Calculated properties

PET-OMat-S (machine-learned potential) run on L12 TiPt3 (Pm-3m) finished: lowest zone-center optical phonon frequency (negative if imaginary) = 101.2 cm-1
r2SCAN run on CsBeCl3 (C2/m) finished: static ε_r = 5.1
MS-B86bl run on V2Al3 (No. 83), at the lattice parameters of Ti2Al3 finished: theoretical VBM–CBM gap = 0.00 eV
PBEsol run on Pt2Cu5Ni (I4/mmm), +1% biaxial strain in the (100) plane finished: lowest zone-center optical phonon frequency (negative if imaginary) = 62.03 cm-1
PBEsol run on Ba3SiS5 (No. 140) finished: θ_D from elastic constants = 275.3 K
r2SCAN+D3(BJ) run on LiSO3F (No. 12), biaxially strained by -1.5% in the (001) plane finished: strain energy = 1.054 meV per atom, average in-plane stress (tensile positive) = -0.923 GPa
PBEsol run on V3In (No. 65) finished: mean density of states in a window of roughly ±0.2 eV centred on E_F = 1.157 states/eV per atom, avg. Fermi velocity v_F = 2.728 10⁵ m/s, ħω_p (directional average) = 4.520 eV, product of resistivity and electron mean free path, averaged over directions = 8.162 10⁻¹⁶ Ω m²
HSE06 run on RbNa2BN2 (I4/mmm), on the lattice of KNa2BN2 finished: theoretical VBM–CBM gap = 3.51 eV
r2SCAN run on InVO4 (No. 63) finished: cell parameter a = 5.745 angstrom, lattice constant b = 8.524 angstrom, lattice constant c = 6.644 angstrom, crystal density = 4.691 g/cc, average nearest-neighbour interatomic distance = 1.776 angstrom, mean bond length at the In site for 6-fold coordination = 2.165 angstrom; vs experiment: a = 5.733, b = 8.501, c = 6.559 Å (powder XRD, on the paper's own axes); InVO4 (phase not stated): density = 4.61 g/cm³ (crystalline phase)
LDA run on ZrCuAl (No. 194) (remark: without LO-TO splitting) finished: highest phonon wavenumber at q = 0 (without LO–TO splitting) = 365 cm-1
r2SCAN+rVV10 run on FrFeF6 (No. 166) finished: heat of formation = -2.41 eV per atom
HSE06 run on BeCdSi2As4 (I-4) finished: average volume per atom = 21.3 Å³ per atom